Computed values

r2SCAN+D4 gives ordered BiSeI0.5Br0.5 (space group Pm) a V/N of 34.3 Å³ per atom.
OFR2 predicts that Ba2CuO3 (space group Immm) ((001) in-plane biaxial strain of -0.75%) has a density of electronic states g(E) within roughly 0.2 eV on either side of the Fermi level of 0.117 states/eV per atom.
rVV10 predicts that GeBi2Te4 (space group R-3m) (-1% uniaxial strain parallel to [0001]) has a V/N of 33.7 Å³ per atom. Experiment gives unstrained GeBi2Te4 (R-3m) a volume of 29.61 Å³/atom (diffraction).
HSE06 predicts that Ca2HgNSb (space group P4/mmm) has a lowest optical-branch frequency at the BZ center (negative for an imaginary mode) of 33.55 1/cm.
r2SCAN+D4 predicts that B1 calcia (under an applied pressure of 12 GPa) has a one-third of the trace of the high-frequency dielectric tensor of 3.577, an orientationally averaged refractive index in the long-wavelength limit of 1.891 and a birefringence Δn (ne − no) of 0.000. In experiments on CaO (lime, Fm-3m) at ambient pressure, the refractive index is 1.838 (at 589 nm). In experiments on CaO (rock-salt, Fm-3m) at ambient pressure, the electronic permittivity is 3.3.
r2SCAN gives ZrAlSe (space group P4/nmm) (remark: without LO-TO splitting) a highest phonon wavenumber at q = 0 (without LO–TO splitting) of 382 1/cm.
r2SCAN predicts that YSeO3F (space group P2_1/m) has a shortest Y–X distance (X in the first shell) of 2.186 Å and a maximum first-shell bond length around yttrium of 2.399 Å.
GLLB-SC predicts that HP3-silicon disulfide has a calculated minimum vertical band gap of 5.419 eV.
r2SCAN gives AgCuBi2S2Te2 (space group C2) a V/N of 29.9 Å³ per atom.
r2SCAN+D3(BJ) gives ordered Hf0.25Zr0.5Ti0.25O2 (space group I-42m) ((001) in-plane biaxial strain of +1%) an E_strained − E_unstrained of 3.560 meV atom⁻¹ and a direction-averaged in-plane stress σip (positive for tension) of 5.160 GPa.
MACE-MPA-0+D3(BJ) (machine-learned potential) gives Li5AuO4 (space group C2/m) an E_f of -1.70 eV atom⁻¹.
PBEsol predicts that MoPt3 (space group I4/mmm) has an in-plane ρλ product of 7.427 10⁻¹⁶ Ω m² and a ρλ along the c-axis of 13.98 10⁻¹⁶ Ω m².
r2SCAN gives SrMg5N2Sb2 (space group I4/mmm) an E_f of -0.76 eV atom⁻¹.
vdW-DF2 gives Sr4Cd (space group Pm-3m) a V/N of 54.8 Å³ per atom.
PBEsol gives TaRhCoZn (space group I-4m2) (under an applied pressure of 5 GPa) a lowest optical-branch frequency at the BZ center (negative for an imaginary mode) of 148.6 1/cm.
GLLB-SC gives macedonite (lead titanium oxide) ((110) in-plane biaxial strain of +3%) a calculated bandgap of 3.23 eV.
SevenNet-l3i5 (machine-learned potential) predicts that BaFeSeO6 (space group P312) has a V/N of 14.7 Å³ per atom.
HSE06 predicts that Pd3InSnSe2 (space group R-3m) has a density of electronic states g(E) within roughly 0.2 eV on either side of the Fermi level of 0.402 states/eV per atom.
HSE06 predicts that AlZr3Ti2 (space group P4/mmm) has a lowest optical-branch frequency at the BZ center (negative for an imaginary mode) of 95.83 1/cm.
PBEsol predicts that CdTiTeO6 (space group P312) has a V/N of 12.3 Å³ per atom.
G0W0+BSE predicts that ordered Sn0.75Ge0.25O2 (space group P-4m2) (under biaxial strain of +2% in the (110) plane, other dimensions fixed) has an index of refraction n at a wavelength of 589 nm accounting for electron-hole attraction of 2.036.
vdW-DF2 gives Sr2CaMg6Sb6 (space group P-31m) an electron effective mass of 0.30 mₑ.
r2SCAN+D3(BJ) gives GeAsSe (space group Pnna) (+2.25% uniaxial strain parallel to [010]) (remark: without LO-TO splitting) a highest phonon wavenumber at q = 0 (without LO–TO splitting) of 321 1/cm.
DD-RSH-CAM gives ordered BeS0.5Te0.5 (space group I-42d) ((001) in-plane biaxial strain of +3.6%) a calculated bandgap of 2.97 eV.
HSE06 predicts that AlBN2 (space group R3m) (under an applied pressure of 4.5 GPa) has a calculated bandgap of 4.56 eV.
PET-OMat-S+D3(BJ) (machine-learned potential) gives InAu2AsSe4 (space group P1) a Hill-averaged shear modulus GH of 7.09 GPa, an E_VRH of 19.60 GPa, a ν_VRH of 0.383, a polycrystalline longitudinal sound velocity of 2.291 km/s, a transverse wave speed cT in a polycrystalline solid of 0.997 km/s and a Debye temperature ΘD from the average sound velocity of 112.9 K.
PBEsol predicts that Ru2Cu (space group P-6m2) has a net magnetic moment μ of 0.07 μB/atom.
PBEsol predicts that ordered Ge0.25Si0.75 (space group P2/m) ((010) in-plane biaxial strain of -1.5%) has a V/N of 20.2 Å³ per atom.
TPSS predicts that molybdenum mononitride (space group P6_3/mmc) (under an applied pressure of 6 GPa) has a density of electronic states g(E) within roughly 0.2 eV on either side of the Fermi level of 0.374 states/eV per atom.
PBEsol gives Cu3Sc3SiSe8 (space group P-4) a lowest optical-branch frequency at the BZ center (negative for an imaginary mode) of 26.88 1/cm.
PET-MAD-S 1.6 (machine-learned potential) gives ordered Al0.25In0.75P (space group P-43m) (-1% uniaxial strain parallel to [111]) an E_strained − E_unstrained of 0.828 meV atom⁻¹ and a tension-positive uniaxial stress of -1.105 GPa.
r2SCAN predicts that LuCuO2 (space group P6_3/mmc) has a lowest optical-branch frequency at the BZ center (negative for an imaginary mode) of 29.24 1/cm, a one-third of the trace of the high-frequency dielectric tensor of 4.796, an orientationally averaged refractive index in the long-wavelength limit of 2.190 and a birefringence Δn (ne − no) of -0.176.